Formula, Symmetry, Case, experiment, Functional, Remark, Result
InS, P-6m2, "sheet, 2 layers", "bulk InS (Pnnm): smallest direct gap 2.44 eV (single crystal, 300 K, optical measurements)", PBE+D3(BJ), -, calculated smallest direct gap 1.452 eV
CsCl-type MoTa, -, -, -, DFT-PBEsol, -, density 14.08 g/cm³; mean distance to the nearest neighbour 2.768 Å; mean distance from Mo to its 8 nearest neighbours 2.768 Å; mean distance from Ta to its 8 nearest neighbours 2.768 Å
AlGa2N3, P3m1, "neutral missing gallium atom (site 1 of 4), 48-atom simulation cell", -, DFT-PBEsol, doubtful, net spin moment of the cell 2.998 μB
PbMg5, P-62m, "tin dopant on a magnesium site (next to 10 Mg and 2 Pb), 1/30 substitution", -, PET-OMAD-S (machine-learned potential), -, substitution energy -0.28 eV
(11-20)-oriented In3P2As surface, P3m1, slab thickness = 8.3 Å, -, MACE-MPA-0+D3(BJ) (machine-learned potential), -, surface energy 0.71 J/m2
chalcopyrite CuBS2, -, "neutral missing copper atom, 32-atom simulation cell", "CuBS2 (I-42d): optical gap 3.61 eV (at an unstated temperature, by diffuse reflectance, on a powder)", DFT-PBEsol, doubtful, calculated widest gap near the Fermi level 1.831 eV
Mo3TaSe8, -, "neutral missing selenium atom (site 2 of 4) in a sheet, 36-atom simulation cell", -, DFT-r2SCAN, -, height between the outermost atoms 3.388 Å; mean outward shift of the defect site's first shell of neighbours -0.009 Å; largest shift of a host atom 0.134 Å
ordered PbSe0.5Te0.5, P-1, "arsenic dopant on a selenium site, 1/8 substitution", -, DFT-PBEsol, -, substitution energy 1.49 eV